{"compound": "PtNi4 intermetallic", "space_group": "R-3m", "system": "+2% biaxial strain in the (0001) plane", "method": "EAM (force field)", "energy relative to the unstrained cell [meV/atom]": 8.819, "mean in-plane stress, positive in tension [GPa]": 5.727}
{"compound": "HfSiGe2", "space_group": "P3m1", "method": "PET-OMAD-S (machine-learned potential)", "remark": "doubtful: it relaxed to a cell whose proportions differ from the given one's by over 8%; without LO-TO splitting", "highest zone-center phonon frequency [cm-1]": 350}
{"compound": "ZrHfO4", "space_group": "P-4m2", "system": "at 3 GPa", "method": "PBE", "change in volume [%]": -1.706}
{"compound": "ordered GaP0.8As0.2", "space_group": "R3m", "method": "GFN1-xTB (tight binding)", "volume [Å³/atom]": 22.8}
{"compound": "NiPS3 (nickel hexathiohypodiphosphate)", "space_group": "C2/m", "system": "+2.25% shear strain between [100] and [010]", "method": "PBE+D3(BJ)", "net magnetic moment [μB/atom]": 0.00}
{"compound": "LaGaO3 (lanthanum gallium oxide)", "space_group": "Pm-3m", "method": "PBEsol+SOC", "calculated smallest direct gap [eV]": 3.481, "observed": "LaGaO3 (Pnma): band gap = 4.4 eV"}
{"compound": "ordered CsI0.5Br0.5", "space_group": "Fm-3m", "system": "-1.6% biaxial strain in the (001) plane", "method": "PBEsol0", "calculated band gap [eV]": 5.86}
{"compound": "LaSb (lanthanum monoantimonide)", "space_group": "Fm-3m", "system": "on the lattice of ErSb", "method": "revPBE", "calculated band gap [eV]": 0.00, "observed": "unstrained LaSb (NaCl type, Fm-3m): band gap = 0 eV (a metal, no gap)"}
{"compound": "RbOH (rubidium hydroxide)", "space_group": "Cmcm", "system": "+2% biaxial strain in the (001) plane", "method": "r²SCAN", "lowest optical phonon at the zone centre (negative if imaginary) [cm⁻¹]": -289.6}
{"compound": "Au3Zn intermetallic", "space_group": "Pm-3m", "method": "PET-OMAD-S (machine-learned potential)", "longitudinal speed of sound in a polycrystal [km/s]": 3.285, "transverse speed of sound in a polycrystal [km/s]": 1.178, "elastic Debye temperature [K]": 157.7}
{"compound": "lanthanum nickel titanium oxide La2NiTiO6", "space_group": "P4/mmm", "method": "AM05", "remark": "doubtful", "largest spin moment on one atom [μB]": 0.044, "observed": "La2NiTiO6 (P21/c): ordered moment = 2.05 μB (for Ni, 1.5 K, neutron powder diffraction)"}
{"compound": "WNbSe2Te2", "space_group": "P3m1", "method": "MACE-MPA-0 (machine-learned potential)", "remark": "doubtful: it includes the strain energy of another functional's geometry", "formation energy [eV/atom]": -0.45}
{"compound": "Th5Sb3", "space_group": "P63/mcm", "system": "at 8 GPa", "method": "r²SCAN+D3(BJ)-ATM", "volume [Å³/atom]": 28.0}
{"compound": "LaPd2Si3", "space_group": "P6/mmm", "method": "PET-OMat-S (machine-learned potential)", "lowest optical phonon at the zone centre (negative if imaginary) [cm⁻¹]": 51.66}
{"compound": "ordered CuBr0.5I0.5", "space_group": "Pmc21", "system": "on the lattice of Cu2ClI", "method": "PBE", "mean distance to the nearest neighbour [Å]": 2.470, "mean distance from the Br site to its 4 nearest neighbours [Å]": 2.449}
{"compound": "body-centered cubic elemental silicon", "space_group": "Im-3m", "method": "PBEsol", "density [g/cm³]": 3.264, "mean distance to the nearest neighbour [Å]": 2.648, "lattice constant a [Å]": 3.057, "shortest distance from Si to another atom [Å]": 2.648, "observed": "Si (Fd-3m): density = 2329 kg/m³ (293 K)"}